First-principles data

Cu2HgSnTe4 [I-42m]
functional: r2SCAN+rVV10
mean linear thermal expansion at 300 K: 9.4 ppm/K
mean linear thermal expansion from 300 to 1000 K: 9.8 ppm/K
fully quasi harmonic thermal expansion at 300 K: 10.0 ppm/K
electrons part of thermal expansion: 0.1 ppm/K
mean Gruneisen parameter at 300 K: 1.07
thermal pressure at 300 K: 1.4 MPa/K

In4GeS4 [Pa-3]
functional: r2SCAN
mean linear thermal expansion at 300 K: 6.8 ppm/K
mean linear thermal expansion from 300 to 1000 K: 7.3 ppm/K
fully quasi harmonic thermal expansion at 300 K: 7.0 ppm/K
mean Gruneisen parameter at 300 K: 0.44
thermal pressure at 300 K: 0.66 MPa/K
zero point swelling: 0.37 % of volume

ZnAl2O4 spinel [Fd-3m]
functional: r2SCAN
mean linear thermal expansion at 300 K: 5.7 ppm/K
mean linear thermal expansion from 300 to 1000 K: 7.7 ppm/K
fully quasi harmonic thermal expansion at 300 K: 5.8 ppm/K
mean Gruneisen parameter at 300 K: 1.20
thermal pressure at 300 K: 3.5 MPa/K
zero point swelling: 0.89 % of volume
experimental value: linear thermal expansion coefficient 5.95 10⁻⁶/K (gahnite, 313 K), Grüneisen parameter 1.39 (spinel, powder, X-ray diffraction)

hexagonal BN
functional: r2SCAN+rVV10
mean linear thermal expansion at 300 K: 9.3 ppm/K
mean Gruneisen parameter at 300 K: 0.52
thermal pressure at 300 K: 0.94 MPa/K
zero point swelling: 0.79 % of volume
volume at 300 K: 8.96 Å³/atom
density at 300 K: 2.30 g/cm³
experimental value: linear thermal expansion coefficient 0.88 10⁻⁶/K (hexagonal, ceramic, 297 to 973 K, hot-pressed, 97% BN, perpendicular to molding pressure), volume 9.04 Å³/atom (diffraction), density 2.27 g/cm³ (hexagonal, theoretical density)

Mn3WO6 [R-3]
functional: r2SCAN+U
mean linear thermal expansion at 300 K: 11.5 ppm/K
mean linear thermal expansion from 300 to 1000 K: 12.7 ppm/K
fully quasi harmonic thermal expansion at 300 K: 12.3 ppm/K
mean Gruneisen parameter at 300 K: 1.65
thermal pressure at 300 K: 4.6 MPa/K
zero point swelling: 0.73 % of volume

X2-Lu2SiO5 [C2/c]
functional: r2SCAN
mean linear thermal expansion at 300 K: 5.8 ppm/K
mean linear thermal expansion from 300 to 1000 K: 7.0 ppm/K
fully quasi harmonic thermal expansion at 300 K: 6.0 ppm/K
mean Gruneisen parameter at 300 K: 0.81
thermal pressure at 300 K: 1.9 MPa/K
zero point swelling: 0.63 % of volume

WRu3 [P-6m2]
functional: r2SCAN
mean linear thermal expansion at 300 K: 6.9 ppm/K
mean linear thermal expansion from 300 to 1000 K: 7.3 ppm/K
fully quasi harmonic thermal expansion at 300 K: 7.2 ppm/K
electrons part of thermal expansion: 0.1 ppm/K
mean Gruneisen parameter at 300 K: 2.35
thermal pressure at 300 K: 6.7 MPa/K

B [Pnnm]
functional: r2SCAN
mean linear thermal expansion at 300 K: 4.6 ppm/K
mean linear thermal expansion from 300 to 1000 K: 7.5 ppm/K
fully quasi harmonic thermal expansion at 300 K: 4.6 ppm/K
mean Gruneisen parameter at 300 K: 1.11
thermal pressure at 300 K: 3.0 MPa/K
zero point swelling: 1.33 % of volume
experimental value: B (β, R-3m): linear thermal expansion coefficient 5 10⁻⁶/K (273 to 373 K); B (β, rhombohedral, R-3m): Grüneisen parameter 1 (high-temperature value, thermal expansion)

Co3N [P6322]
functional: r2SCAN
mean linear thermal expansion at 300 K: 9.6 ppm/K
mean linear thermal expansion from 300 to 1000 K: 10.5 ppm/K
fully quasi harmonic thermal expansion at 300 K: 10.1 ppm/K
electrons part of thermal expansion: -0.2 ppm/K
mean Gruneisen parameter at 300 K: 1.51
thermal pressure at 300 K: 5.5 MPa/K

ZnS [P3m1]
functional: r2SCAN
mean linear thermal expansion at 300 K: 7.4 ppm/K
mean linear thermal expansion from 300 to 1000 K: 8.3 ppm/K
fully quasi harmonic thermal expansion at 300 K: 7.6 ppm/K
mean Gruneisen parameter at 300 K: 0.90
thermal pressure at 300 K: 1.7 MPa/K
zero point swelling: 0.53 % of volume
experimental value: ZnS (phase not stated): linear thermal expansion coefficient 6.6 10⁻⁶/K (Kodak Irtran 2), Grüneisen parameter 0.75 (high-temperature value, thermal expansion)

MgNiGe [Pnma]
functional: r2SCAN
mean linear thermal expansion at 300 K: 14.2 ppm/K
mean linear thermal expansion from 300 to 1000 K: 15.0 ppm/K
fully quasi harmonic thermal expansion at 300 K: 15.2 ppm/K
electrons part of thermal expansion: 0.1 ppm/K
mean Gruneisen parameter at 300 K: 1.69
thermal pressure at 300 K: 4.4 MPa/K

Mg2Pt [I4/mcm]
functional: r2SCAN
mean linear thermal expansion at 300 K: 12.0 ppm/K
mean linear thermal expansion from 300 to 1000 K: 12.8 ppm/K
fully quasi harmonic thermal expansion at 300 K: 12.8 ppm/K
electrons part of thermal expansion: 0.1 ppm/K
mean Gruneisen parameter at 300 K: 1.30
thermal pressure at 300 K: 2.7 MPa/K

chalcopyrite CuGaS2 [I-42d]
functional: r2SCAN
mean linear thermal expansion at 300 K: 9.4 ppm/K
mean linear thermal expansion from 300 to 1000 K: 10.3 ppm/K
fully quasi harmonic thermal expansion at 300 K: 9.8 ppm/K
mean Gruneisen parameter at 300 K: 1.18
thermal pressure at 300 K: 2.4 MPa/K
zero point swelling: 0.59 % of volume
experimental value: linear thermal expansion coefficient 7.7 10⁻⁶/K

Sc2Se3 [Fddd]
functional: r2SCAN
mean linear thermal expansion at 300 K: 12.1 ppm/K
mean linear thermal expansion from 300 to 1000 K: 12.6 ppm/K
fully quasi harmonic thermal expansion at 300 K: 12.7 ppm/K
mean Gruneisen parameter at 300 K: 1.14
thermal pressure at 300 K: 1.8 MPa/K
zero point swelling: 0.47 % of volume

SrAlSi [P-6m2]
functional: r2SCAN
mean linear thermal expansion at 300 K: 13.8 ppm/K
fully quasi harmonic thermal expansion at 300 K: 14.9 ppm/K
electrons part of thermal expansion: 0.1 ppm/K
mean Gruneisen parameter at 300 K: 1.40
thermal pressure at 300 K: 2.1 MPa/K
zero point swelling: 0.57 % of volume

chalcopyrite AgAlS2
functional: r2SCAN
mean linear thermal expansion at 300 K: 6.7 ppm/K
mean linear thermal expansion from 300 to 1000 K: 7.6 ppm/K
fully quasi harmonic thermal expansion at 300 K: 6.9 ppm/K
mean Gruneisen parameter at 300 K: 0.81
thermal pressure at 300 K: 1.4 MPa/K
zero point swelling: 0.53 % of volume

Ba3Si6O12N2 [P-3]
functional: r2SCAN
mean linear thermal expansion at 300 K: 9.1 ppm/K
mean linear thermal expansion from 300 to 1000 K: 10.3 ppm/K
fully quasi harmonic thermal expansion at 300 K: 9.6 ppm/K
mean Gruneisen parameter at 300 K: 1.03
thermal pressure at 300 K: 2.0 MPa/K
zero point swelling: 0.67 % of volume

fcc Ir [Fm-3m]
functional: r2SCAN
mean linear thermal expansion at 300 K: 6.4 ppm/K
mean linear thermal expansion from 300 to 1000 K: 6.7 ppm/K
fully quasi harmonic thermal expansion at 300 K: 6.7 ppm/K
electrons part of thermal expansion: 0.1 ppm/K
mean Gruneisen parameter at 300 K: 2.51
thermal pressure at 300 K: 7.2 MPa/K
experimental value: linear thermal expansion coefficient 6.6 10⁻⁶/K (fcc, 293 K), Grüneisen parameter 1.97

Ruddlesden-Popper Sr2TiO4 [I4/mmm]
functional: r2SCAN
mean linear thermal expansion at 300 K: 11.1 ppm/K
mean linear thermal expansion from 300 to 1000 K: 12.3 ppm/K
fully quasi harmonic thermal expansion at 300 K: 11.8 ppm/K
mean Gruneisen parameter at 300 K: 1.80
thermal pressure at 300 K: 4.5 MPa/K
zero point swelling: 0.71 % of volume
experimental value: linear thermal expansion coefficient 12.7 10⁻⁶/K (K2NiF4 type, along c, 298 to 1273 K)

GaAl3O6 [R-3]
functional: r2SCAN
mean linear thermal expansion at 300 K: 5.9 ppm/K
mean linear thermal expansion from 300 to 1000 K: 7.9 ppm/K
fully quasi harmonic thermal expansion at 300 K: 6.0 ppm/K
mean Gruneisen parameter at 300 K: 1.38
thermal pressure at 300 K: 4.3 MPa/K
zero point swelling: 0.90 % of volume

Al4Sb3As [P-43m]
functional: r2SCAN+rVV10
mean linear thermal expansion at 300 K: 4.6 ppm/K
mean linear thermal expansion from 300 to 1000 K: 5.2 ppm/K
fully quasi harmonic thermal expansion at 300 K: 4.7 ppm/K
mean Gruneisen parameter at 300 K: 0.61
thermal pressure at 300 K: 0.83 MPa/K
zero point swelling: 0.40 % of volume

weberite-type Y3TaO7 [C2221]
functional: r2SCAN
mean linear thermal expansion at 300 K: 4.2 ppm/K
mean linear thermal expansion from 300 to 1000 K: 5.3 ppm/K
fully quasi harmonic thermal expansion at 300 K: 4.3 ppm/K
mean Gruneisen parameter at 300 K: 0.72
thermal pressure at 300 K: 1.8 MPa/K
zero point swelling: 0.54 % of volume

Ba2Zr7O16 [R-3]
functional: r2SCAN
mean linear thermal expansion at 300 K: 7.5 ppm/K
mean linear thermal expansion from 300 to 1000 K: 8.6 ppm/K
fully quasi harmonic thermal expansion at 300 K: 7.7 ppm/K
mean Gruneisen parameter at 300 K: 1.65
thermal pressure at 300 K: 4.1 MPa/K
zero point swelling: 0.63 % of volume

Ti5Si4 [Pnma]
functional: r2SCAN
mean linear thermal expansion at 300 K: 8.1 ppm/K
mean linear thermal expansion from 300 to 1000 K: 9.2 ppm/K
fully quasi harmonic thermal expansion at 300 K: 8.4 ppm/K
electrons part of thermal expansion: 0.1 ppm/K
mean Gruneisen parameter at 300 K: 1.50
thermal pressure at 300 K: 3.6 MPa/K